## spinel silicon nitride
r2SCAN results
cell parameter a: 7.730 Å
mass density: 4.034 g/cm^3
mean nearest-neighbor separation: 1.803 Å
experiment: a = 7.738 Å (spinel-type high-pressure modification), density = 4 g/cm³ (cubic spinel, X-ray density, X-ray diffraction)

## GeBi2Sb2Te7 in P3m1, +3% biaxial strain in the (0001) plane
rev-vdW-DF2 results
cell parameter a: 4.477 Å
c lattice constant: 23.05 Å
mass density: 6.754 g/cm^3
mean nearest-neighbor separation: 3.087 Å
smallest first-neighbour distance of bismuth: 3.102 Å
maximum first-shell bond length around bismuth: 3.293 Å

## titanium nitride
PBE results
cell parameter a: 4.251 Å
mass density: 5.349 g/cm^3
mean nearest-neighbor separation: 2.126 Å
smallest first-neighbour distance of nitrogen: 2.126 Å
maximum first-shell bond length around nitrogen: 2.126 Å
experiment: a = 4.234 Å (rock salt (B1), powder, X-ray diffraction), density = 5.43 g/cm³ (theoretical density)

## ordered W₀.₅Mo₀.₅ in Cmmm
PBE results
cell parameter a: 3.170 Å
lattice constant b: 4.492 Å
c lattice constant: 4.492 Å
mass density: 14.52 g/cm^3
mean nearest-neighbor separation: 2.749 Å

## Al6PAs5 in P3m1
PBEsol results
cell parameter a: 3.993 Å
c lattice constant: 19.55 Å
mass density: 3.491 g/cm^3
mean nearest-neighbor separation: 2.435 Å

## ordered Ga₀.₅Al₀.₅BN₂ in P3m1
PBE+D3(BJ) results
cell parameter a: 2.757 Å
c lattice constant: 23.29 Å
mass density: 3.777 g/cm^3
mean nearest-neighbor separation: 1.689 Å

## Zn2GeSiN4 in Pc, +1.2% uniaxial strain along [001]
PBEsol results
cell parameter a: 5.101 Å
lattice constant b: 6.304 Å
c lattice constant: 5.402 Å
mass density: 5.497 g/cm^3
mean nearest-neighbor separation: 1.847 Å
smallest first-neighbour distance of silicon: 1.754 Å

## SnGe2O6 in C222
PBEsol results
cell parameter a: 5.494 Å
lattice constant b: 9.797 Å
c lattice constant: 6.124 Å
mass density: 3.627 g/cm^3
mean nearest-neighbor separation: 1.760 Å

## AlNi₂Ti in Fm3̄m
PBEsol results
cell parameter a: 5.826 Å
mass density: 6.457 g/cm^3
mean nearest-neighbor separation: 2.523 Å
experiment: a = 5.87 Å, density = 6.38 g/cm³ (DO3)

## HfAl₂BaO₆ in P4/mmm
r2SCAN results
cell parameter a: 3.741 Å
c lattice constant: 7.449 Å
mass density: 7.420 g/cm^3
mean nearest-neighbor separation: 1.993 Å
smallest first-neighbour distance of barium: 2.645 Å
maximum first-shell bond length around barium: 2.852 Å

## VAlC₂ in P3m1, +1% isotropic strain within the (0001) plane
PBE results
cell parameter a: 3.413 Å
c lattice constant: 9.136 Å
mass density: 3.674 g/cm^3
mean nearest-neighbor separation: 1.951 Å
smallest first-neighbour distance of aluminum: 1.978 Å
maximum first-shell bond length around aluminum: 2.160 Å

## Rh₂VAs₁₂ in C2/c
PBE results
cell parameter a: 18.03 Å
lattice constant b: 6.164 Å
c lattice constant: 11.47 Å
conventional-cell β: 116.5 degrees

## Cd₉Ag₂Co₂ in Fmm2
PBE results
cell parameter a: 14.01 Å
lattice constant b: 14.17 Å
c lattice constant: 10.21 Å

## VW2MoSi8 in P2/m, -1% biaxial strain in the (010) plane
r2SCAN results
cell parameter a: 4.460 Å
lattice constant b: 4.522 Å
c lattice constant: 7.733 Å
mass density: 7.871 g/cm^3
mean nearest-neighbor separation: 2.542 Å
smallest first-neighbour distance of vanadium: 2.534 Å

## ordered Ta₀.₅Nb₀.₅N in Pm, uniaxial strain ε = -2% along [100]
r2SCAN results
cell parameter a: 5.116 Å
lattice constant b: 2.921 Å
c lattice constant: 9.109 Å
mass density: 11.05 g/cm^3
mean nearest-neighbor separation: 2.068 Å
smallest first-neighbour distance of niobium: 2.159 Å

## In₇Au₄Sb in Amm2
PBEsol results
cell parameter a: 4.648 Å
lattice constant b: 9.325 Å
c lattice constant: 13.10 Å
mass density: 10.02 g/cm^3
mean nearest-neighbor separation: 2.828 Å
smallest first-neighbour distance of antimony: 2.853 Å

## HfNiSi in F-43m
PBE results
cell parameter a: 5.783 Å
mass density: 9.110 g/cm^3
mean nearest-neighbor separation: 2.504 Å
smallest first-neighbour distance of nickel: 2.504 Å
maximum first-shell bond length around nickel: 2.504 Å

## ordered Si₀.₂₅Ge₀.₇₅C in P4̄3m
PBEsol results
cell parameter a: 4.511 Å
mass density: 5.319 g/cm^3
mean nearest-neighbor separation: 1.927 Å
smallest first-neighbour distance of carbon: 1.900 Å
maximum first-shell bond length around carbon: 1.972 Å

## Zr2PtNi in Amm2, +0.75% biaxial strain in the (001) plane
PBEsol results
cell parameter a: 4.167 Å
lattice constant b: 3.395 Å
c lattice constant: 10.01 Å
mass density: 10.23 g/cm^3
mean nearest-neighbor separation: 2.695 Å
smallest first-neighbour distance of nickel: 2.668 Å

## TiSiC₂ in P6₃mc
PBE results
cell parameter a: 3.193 Å
c lattice constant: 10.72 Å
mass density: 3.507 g/cm^3
mean nearest-neighbor separation: 1.940 Å
smallest first-neighbour distance of silicon: 1.912 Å
maximum first-shell bond length around silicon: 1.931 Å

## ordered Hf₀.₅Ti₀.₅N in P4/mmm, -1.5% isotropic strain within the (001) plane
PBEsol results
cell parameter a: 3.049 Å
c lattice constant: 4.390 Å
mass density: 10.35 g/cm^3
mean nearest-neighbor separation: 2.156 Å
smallest first-neighbour distance of titanium: 2.156 Å
maximum first-shell bond length around titanium: 2.195 Å

## ordered PbZr₀.₅Ti₀.₅O₃ in I4mm
PBEsol results
cell parameter a: 5.669 Å
c lattice constant: 8.298 Å
mass density: 8.089 g/cm^3
mean nearest-neighbor separation: 2.050 Å
minimum pair distance r_min around Pb sites: 2.544 Å

## GeAs2S2Te2 in Imm2, at 3 GPa
r2SCAN results
cell parameter a: 5.346 Å
lattice constant b: 5.608 Å
c lattice constant: 11.04 Å
mass density: 5.435 g/cm^3
mean nearest-neighbor separation: 2.424 Å
smallest first-neighbour distance of germanium: 2.226 Å

## ordered Mg₀.₅Zn₀.₅ in Pm3̄m, P = 5 GPa
r2SCAN results
cell parameter a: 3.178 Å
mass density: 4.641 g/cm^3
mean nearest-neighbor separation: 2.752 Å
minimum pair distance r_min around Zn sites: 2.752 Å

## WSTe in P3m1
PBE+D3(BJ) results
cell parameter a: 3.316 Å
c lattice constant: 25.88 Å
mass density: 9.255 g/cm^3
mean nearest-neighbor separation: 2.547 Å

## CuPt-ordered In₀.₅Al₀.₅P in R3m
PBEsol results
cell parameter a: 4.009 Å
c lattice constant: 19.66 Å
mass density: 3.708 g/cm^3
mean nearest-neighbor separation: 2.408 Å

## beta-mercurous molybdate in P2₁/c, uniaxial strain ε = +2.4% along [001]
r²SCAN+D3(BJ) results
cell parameter a: 5.105 Å
lattice constant b: 8.918 Å
c lattice constant: 11.10 Å
mass density: 7.522 g/cm^3
mean nearest-neighbor separation: 1.891 Å
smallest first-neighbour distance of mercury: 2.174 Å
experiment: Hg2MoO4 (P21/c): a = 5.113, b = 9.018, c = 10.86 Å (diffraction, on the paper's own axes)

## MgPb3 in Pm-3m
PBEsol results
cell parameter a: 4.807 Å
mass density: 9.656 g/cm^3
mean nearest-neighbor separation: 3.399 Å

## NiPtSi₂ in Pmc2₁
LDA results
cell parameter a: 3.425 Å
lattice constant b: 5.752 Å
c lattice constant: 5.339 Å
mass density: 9.787 g/cm^3
mean nearest-neighbor separation: 2.304 Å
smallest first-neighbour distance of silicon: 2.280 Å

## ordered In₀.₃₇₅Al₀.₆₂₅Sb in Cm, +1% isotropic strain within the (010) plane
PBEsol results
cell parameter a: 29.40 Å
lattice constant b: 4.429 Å
c lattice constant: 7.762 Å
mass density: 4.793 g/cm^3
mean nearest-neighbor separation: 2.703 Å
smallest first-neighbour distance of antimony: 2.664 Å

## ordered Na₀.₅Li₀.₅NbO₃ in R3, +0.5% isotropic strain within the (0001) plane
PBE results
cell parameter a: 5.420 Å
c lattice constant: 13.97 Å
mass density: 4.369 g/cm^3
mean nearest-neighbor separation: 1.961 Å
smallest first-neighbour distance of lithium: 2.178 Å
maximum first-shell bond length around lithium: 2.307 Å

## BiAsPI in P3m1
PBEsol results
cell parameter a: 3.835 Å
c lattice constant: 24.64 Å
mass density: 7.012 g/cm^3
mean nearest-neighbor separation: 2.817 Å
smallest first-neighbour distance of iodine: 3.162 Å
maximum first-shell bond length around iodine: 3.835 Å